| compound | symmetry | case | functional | remark | result | observed |
|---|---|---|---|---|---|---|
| Pb2ZrHfO6 | P4mm | - | PBE | - | calculated density 8.791 g/cc; ⟨dNN⟩ 2.148 Å; unit-cell parameter a 5.878 Å; cell parameter along the c axis 4.264 Å; minimum Pb–neighbor distance d_min 2.589 Å | - |
| Au8O3S | #111 | +1.6% biaxial strain in the (001) plane | LDA | - | CBM effective mass 0.61 m_e | - |
| Nb2MoN3 | #187 | -3% uniaxial strain along [1-100] | MACE-MPA-0 (machine-learned potential) | - | volume 10.5 Å3/atom | - |
| HfTiSi4 | #38 | - | MACE-MPA-0 (machine-learned potential) | - | volume 15.2 Å3/atom | - |
| Li3TlTe3 | Pm-3m | - | PBE | - | formation energy -0.50 eV atom⁻¹ | - |
| Na3FeO4 | #31 | -0.8% biaxial strain in the (001) plane | LDA | - | unit-cell parameter a 8.744 Å; b-axis length 4.607 Å; cell parameter along the c axis 4.670 Å; calculated density 3.333 g/cc; ⟨dNN⟩ 1.911 Å; min. O–1NN distance 1.685 Å | - |
| W4SSe6Te | Cm | -1.5% biaxial strain in the (100) plane | r²SCAN+D3(BJ) | doubtful | CBM effective mass 0.47 m_e | - |
| Fe2CoNi | #156 | - | LDA | - | N(E) within ~0.2 eV of EF 1.762 states/eV per atom; average Fermi velocity 2.133 10⁵ m/s | - |
| Mn2CoB2O6 | #58 | - | r2SCAN | - | largest atomic spin magnetic moment 4.570 Bohr magnetons | - |
| NbWS2Se2 | - | nanosheet, -0.75% biaxial strain in its plane | PBEsol | - | ⟨dNN⟩ 2.457 Å; thickness t measured between outermost atomic centres 3.410 Å; min. Se–1NN distance 2.535 Å; longest Se bond length in the first coordination shell 2.559 Å | - |
| BiRuFe2O6 | #146 | - | MACE-MPA-0 (machine-learned potential) | - | bulk modulus B 110 GPa | - |
| CoCuAl2 | #123 | -1.5% uniaxial strain along [100] | SevenNet-0 (machine-learned potential) | - | strain energy 0.705 meV atom⁻¹; stress along the uniaxial loading direction (positive for tension) -1.222 GPa | - |
| Sr3ZrHfTiO9 | #38 | at 12 GPa | LDA | - | volume 12.2 Å3/atom | - |
| Ge5Si3 | #8 | +1% biaxial strain in the (001) plane | GFN1-xTB (tight binding) | - | volume 23.7 Å3/atom | - |
| NbWMoNi | #216 | - | LDA | - | N(E) within ~0.2 eV of EF 1.235 states/eV per atom; average Fermi velocity 2.586 10⁵ m/s | - |
| zincblende CuCl | - | +2% uniaxial strain along [001] | GFN1-xTB (tight binding) | - | volume 20.9 Å3/atom | unstrained CuCl (F-43m): volume = 19.90 Å³/atom (diffraction) |
| MnP | #194 | - | PBEsol | - | N(E) within ~0.2 eV of EF 0.830 states/eV per atom; average Fermi velocity 3.170 10⁵ m/s; degree of spin polarisation around EF -20.00 %; largest atomic spin magnetic moment 1.928 Bohr magnetons | MnP (Pnma): ordered moment = 1.29 μB (for Mn, roughly, in the ferromagnetic phase) |
| AuCu2Co | #216 | - | SevenNet-l3i5 (machine-learned potential) | - | lowest zone-centre optic mode frequency (negative when imaginary) 107.8 cm⁻¹ | - |
| GeZrO4 | Pmn21 | on the lattice of HfZrO4 | r2SCAN | - | ⟨dNN⟩ 1.994 Å; mean Ge-site bond distance (CN = 6) 2.016 Å | - |
| Mn3Sn | #194 | - | PBEsol | - | net magnetization 1.25 Bohr magnetons per atom | - |
| SrSbSe2Br | - | nanosheet | r2SCAN | - | N(E) within ~0.2 eV of EF 0.355 states/eV per atom | - |
| Hg3STe2 | #156 | - | Stillinger-Weber (force field) | - | volume 30.5 Å3/atom | - |
| YCoCu | #74 | - | MACE-MPA-0 (machine-learned potential) | without LO-TO splitting | ω_max(Γ) 230 cm⁻¹ | - |
| WSiC2 | #156 | - | MACE-MPA-0 (machine-learned potential) | without LO-TO splitting | ω_max(Γ) 741 cm⁻¹ | - |